At the PBE level, a 2D slab of Ta4SeS (remark: doubtful) shows a WF of 3.6 eV.
According to revPBE, a 2D slab of MoTiTe3Se has a WF of 4.6 eV.
At the PBEsol level, a (001)-oriented InTa4Te4Se4 surface in F-43m, #216 (16.8 Å thin film) shows a WF of 4.7 eV.
According to PBE, a (001)-oriented B27 TiSi surface (4.9 Å thin film) has a WF of 4.2 eV.
At the HSE06 level, a (100)-oriented InBAlAs3 surface in Imm2, #44 (5.7 Å thin film) shows a WF of 4.5 eV.
According to r2SCAN+rVV10, a (11-20)-oriented AlB2-type Al2Th surface (6.6 Å thin film) has a WF of 4.2 eV.
At the r2SCAN+rVV10 level, a (001)-oriented surface of Fe-Ni compound Fe3Ni2 in C2/m, #12 (16.5 Å thin film) shows a WF of 4.6 eV.
According to PBEsol, a thin film exposing the (10-10) face of TaN (tantalum nitride) (approximately 8 Å thick, with W on the outermost Ta sites) has a WF of 4.6 eV.
At the vdW-DF level, a 2D slab of VSe2 (vanadium selenide) in P-3m1, #164 (3L) shows a WF of 5.1 eV. Measurements on VSe2 (P-3m1) find a work function of 5 eV (film, 1 layer, 300 K, synchrotron photoemission).
According to LDA, a (100)-oriented TiGeSi surface in Fdd2, #43 (3.7 Å thin film) has a WF of 4.1 eV.
According to PBE, a (010)-oriented surface of Sc3CoC4 (scandium cobalt carbide) in Immm, #71 (6.4 Å thin film) has a WF of 4.1 eV.
At the PBEsol level, a (010)-oriented surface of ZrTiN2 (zirconium titanium nitride) in Pmmn, #59 (6.6 Å thin film) shows a WF of 2.6 eV.
According to PBE, the (10-10) surface of LaY in P63/mmc (12.7 Å film) has a WF of 3.2 eV.
At the PBEsol level, a (11-20)-oriented surface of CoPt2NiSi2 (cobalt platinum nickel silicide) in R3m, #160 (5.7 Å thin film) shows a WF of 5.1 eV.
At the PBEsol level, a (110)-oriented NiCoGeSi surface in Pmm2, #25 (4.4 Å thin film) shows a WF of 4.9 eV.
At the PBEsol level, a (11-20)-oriented surface of Co-Pt-Cu compound CoPtCu in P3m1, #156 (6.6 Å thin film) shows a WF of 4.8 eV.
At the PBE+rVV10L level, a (110)-oriented surface of Fe-Al compound FeAl in Pm-3m, #221 (8.1 Å thin film) shows a WF of 4.6 eV.
According to PBE, the (0001) surface of MgAl2 in P-3m1 (7.2 Å film) has a WF of 4.1 eV.
At the r2SCAN level, a thin film exposing the (110) face of GaLi2PTe (thickness ≈ 10 Å, indices referred to the ordered cell) shows a WF of 4.6 eV.
At the PBE level, a (0001)-oriented surface of Ta-W compound TaW3 in R-3m, #166 (4.6 Å thin film) shows a WF of 3.8 eV.
According to PBE, a (110)-oriented surface of Co-Ni-Al compound CoNiAl2 in Pmm2, #25 (4.3 Å thin film) has a WF of 4.6 eV.
At the revPBE level, the (111) surface of LaIn3 in Pm-3m (10.8 Å film) shows a WF of 3.4 eV.
At the WC level, the (10-10) surface of HfZr2N3 in P-3m1 (5.6 Å film) shows a WF of 3.3 eV.
At the PBEsol level, the (001) surface of FeB-type HfSi in Pnma (7.8 Å film) shows a WF of 4.1 eV.